First-principles data

At the PBEsol level, the 1H-CaAlSi (112̄0) surface (8.4 Å thick layer) shows a N(E) within ~0.2 eV of E_F of 0.548 states/eV per atom. At the PBE level, NiO [Fm-3m] (remark: not the ground state) shows a magnetic moment per atom of 0.88 μB/atom. At the PBEsol level, the (11-20) surface of Li2CuAlAs2 [R3m] (4.1 Å film) shows a nearest-neighbor distance averaged over all atoms of 2.432 Å, a geometric slab thickness excluding atomic radii of 2.745 Å and a smallest interatomic separation of 2.368 Å. At the PBE level, monoclinic InGa₅AsP₂Sb₃ [Cm, monoclinic] shows an InGa₅As₃Sb₃–InGa₅P₃Sb₃ mixing energy (Cm endmembers as reference) of -0.472 meV atom⁻¹. At the revPBE level, orthorhombic IrCo₂Ni [Pmmm, orthorhombic] (remark: not the ground state) shows a N(E) within ~0.2 eV of E_F of 1.513 states/eV per atom, an average band velocity magnitude at E_F of 2.422 10⁵ m/s, a spin polarization near the Fermi level of -28.72 % and a largest on-site spin moment of 1.611 μB. At the SevenNet-l3i5 (machine-learned potential) level, the (100) surface of SrAuSi3 [I4mm] (6.7 Å film) shows a surface energy of 0.51 J m⁻². According to r²SCAN, tetragonal CsSn₂Cl₅ [I4/mcm, tetragonal] has a formation energy per atom of -1.48 eV/atom. At the PBEsol level, the orthorhombic CaMgSi (001) surface [Pnma, orthorhombic] (12.4 Å thick layer) shows a CBM depth below vacuum of 2.53 eV. At the PBE level, a vanadium-for-W substitution in tetragonal ordered W₀.₅Mo₀.₅Si₂ [P4/mmm, tetragonal] (site fraction 1/4) shows a substitutional energy of -0.32 eV. At the PBE+D3(BJ) level, monoclinic Mo₄S₃Se₂Te₃ [Cm, monoclinic] shows a formation energy per atom of -0.64 eV/atom. At the PBE level, monoclinic AlNi [C2/m, monoclinic] shows a volume per atom of 12.4 Å³ per atom. When AlNi (Pm-3m) is measured, the volume is 11.96 Å³/atom (diffraction). According to PBEsol, rhombohedral In₂AlGaO₆ [R3, rhombohedral] has a volume per atom of 10.9 Å³ per atom. At the r²SCAN+rVV10 level, Sb2Te3 [Pnma] shows a theoretical width of the largest electronic gap close to E_F of 0.354 eV and a theoretical HOMO-LUMO gap of 0.354 eV. When Sb2Te3 (rhombohedral, R-3m) is measured, the band gap is 0.3 eV. According to B3LYP, tetragonal ordered AlAs₀.₅P₀.₅ [P4̄m2, tetragonal] has a theoretical band gap of 2.62 eV. At the PBE level, a neutral Fe-on-Li antisite in LiFeP [P4/nmm] (24-atom cell) shows a mean radial displacement of the defect's first coordination shell (positive outward) of -0.020 Å and a maximum change in position of a host atom of 0.084 Å. At the PBE level, a neutral vacancy on the Mo sublattice (VMo) in hexagonal ordered W₀.₅Mo₀.₅S₂ [P6̄m2, hexagonal] (24-atom simulation cell) shows a total magnetization of the cell of 0.000 μB and a largest on-site spin moment of 0.000 μB. According to LDA, the orthorhombic PtNiSi₂ (100) surface [Pmn2₁, orthorhombic] (7.0 Å thick layer) has a vacuum work function of 5.10 eV. At the PBE level, the (110) surface of half-Heusler TaFeSb [F-43m] (18.9 Å film) (remark: doubtful) shows a vacuum work function of 4.19 eV. At the r²SCAN level, a neutral vacancy on the N sublattice (VN) (site 2 of 8) in monoclinic ordered Ge₁.₅Si₁.₅N₄ [Pm, monoclinic] (28-atom simulation cell) shows a total magnetization of the cell of 1 μB and a largest on-site spin moment of 0.189 μB. At the PBE0@PBE level, the (100) surface of In2TeS [Pmn21] (8.4 Å film) shows a theoretical min. direct gap of 2.365 eV. According to HSE06@PBE, the tetragonal Mg₂SnSiN₄ (100) surface [I4̄, tetragonal] (11.8 Å thick layer) has a theoretical min. direct gap of 0.685 eV. At the LDA level, a N-for-O substitution (NO) (site 5 of 5) in monoclinic In₂GeSiO₇ [Cm, monoclinic] (site fraction 1/21) shows a total magnetization of the cell of 1 μB and a largest on-site spin moment of 0.859 μB. At the MACE-MPA-0+D3(BJ) (machine-learned potential) level, orthorhombic ordered Zr₀.₅Ti₀.₅O₂ [Pmn2₁, orthorhombic] shows a formation energy per atom of -3.24 eV/atom. When ZrTiO4 (alloy, Pbcn) is measured, the formation enthalpy is -2024 kJ/mol (298 K, oxide-melt solution calorimetry). According to r²SCAN, the trigonal ordered ZnS₀.₇₅Se₀.₂₅ (112̄0) surface [P3m1, trigonal] (7.7 Å thick layer) has a theoretical band gap of 3.06 eV. At the WC level, the body-centered cubic Au (111) surface (8.4 Å thick layer) shows a N(E) within ~0.2 eV of E_F of 0.377 states/eV per atom. At the PBE level, the (10-10) surface of wurtzite ZnO [P63mc] (8.5 Å film) shows a CBM depth below vacuum of 4.78 eV. In experiments on the (10-10) surface of ZnO (P63mc), the electron affinity is 4.6 eV (single crystal, (10-10) face, sputtered and annealed, extrapolated to time zero after annealing, ARUPS). At the PET-OMat-S (machine-learned potential) level, trigonal NbMoN₂ [P3m1, trigonal] shows a compression modulus of 328 GPa. At the PBEsol level, the monoclinic Ru₃Co (001) surface [C2/m, monoclinic] (13.7 Å thick layer) shows a surface energy of 3.28 J m⁻². According to PBEsol, the rhombohedral InBAs₂ (112̄0) surface [R3m, rhombohedral] (5.7 Å thick layer) has an ionization potential of 4.29 eV. According to PBEsol, monoclinic CoIr₂Ni₅Si₈ [Pm, monoclinic] has a formation energy per atom of -0.64 eV/atom. According to PBE, a neutral vacancy on the Na sublattice (VNa) in hexagonal NaIn₂ [P6/mmm, hexagonal] (36-atom simulation cell) has a mean radial displacement of the defect's first coordination shell (positive outward) of -0.077 Å and a maximum change in position of a host atom of 0.255 Å. At the LDA level, tetragonal Mn₂Sb [P4/nmm, tetragonal] (remark: not the ground state) shows a N(E) within ~0.2 eV of E_F of 0.990 states/eV per atom, a spin polarization near the Fermi level of -9.49 % and a largest on-site spin moment of 3.004 μB. Measurements on Mn2Sb (P4/nmm) find an ordered moment of 2.1 μB (for Mn, site I, neutron diffraction).